DFT results

[r2SCAN meta-GGA] monoclinic TaSi (C2/m, #12): volume = 15 Å³/atom
[r2SCAN meta-GGA] monoclinic InTa3N6 (C2/m, #12): volume = 16 Å³/atom
[r2SCANh] monoclinic NiFeHTeO6 (P21, #4): volume = 10 Å³/atom
[r2SCAN meta-GGA] A15 Nb3Si (Pm-3n, #223), treated as non-magnetic: volume = 17 Å³/atom [experiment: Nb3Si (Pm-3m): volume = 18.79 Å³/atom (diffraction)]
[r2SCAN meta-GGA] triclinic BiOsO4 (P-1, #2): volume = 13 Å³/atom
[r2SCAN meta-GGA] orthorhombic Pd3Ge2 (Cmcm, #63): volume = 16 Å³/atom
[HSEsol] cubic CsBPO4F (P213, #198): volume = 14 Å³/atom
[r2SCANh] monoclinic W2O5I2 (C2/m, #12): volume = 20 Å³/atom
[r2SCAN meta-GGA] Ba3In2Sb4 (Pnma), no spin: volume = 38 Å³/atom
[r2SCAN meta-GGA] monoclinic Au6AlSi (P21, #4): volume = 18 Å³/atom
[r2SCAN meta-GGA] MgNi3Fe5Cr3O16 (R3m): volume = 10 Å³/atom
[r2SCAN meta-GGA] monoclinic OsNbO4 (P21, #4): volume = 11 Å³/atom
[r2SCAN meta-GGA] monoclinic ordered CaFeAs1.5P0.5 (Pm, #6): volume = 20 Å³/atom
[r2SCAN meta-GGA] rhombohedral Cu2GeO5 (R-3m, #166): volume = 12 Å³/atom
[r2SCAN+rVV10] orthorhombic nickel diselenide (Pnma, #62): volume = 18 Å³/atom [experiment: NiSe2 (Pa-3): volume = 17.65 Å³/atom (diffraction)]
[r2SCAN+rVV10] monoclinic K4FeTe3 (P21/m, #11): volume = 40 Å³/atom
[r2SCAN meta-GGA] CaPt3P2F2 (C2/m): volume = 16 Å³/atom
[r2SCAN+rVV10] monoclinic Zr2PtSb4 (P21/m, #11): volume = 23 Å³/atom
[r2SCAN+rVV10] hexagonal Cu2SnO5 (P63/mmc, #194): volume = 11 Å³/atom
[r2SCAN+rVV10] orthorhombic ErZrSbO5 (Pbca, #61), treated as non-magnetic: volume = 14 Å³/atom
[r2SCAN+rVV10] NiAlSb (R-3m): volume = 18 Å³/atom
[r2SCAN meta-GGA] monoclinic Ba2O(O2) (C2/m, #12): volume = 19 Å³/atom
[r2SCAN+rVV10] RhMo2Te4 (P-1): volume = 25 Å³/atom
[r2SCAN+rVV10] monoclinic AgTaSb2S6 (P21/c, #14): volume = 23 Å³/atom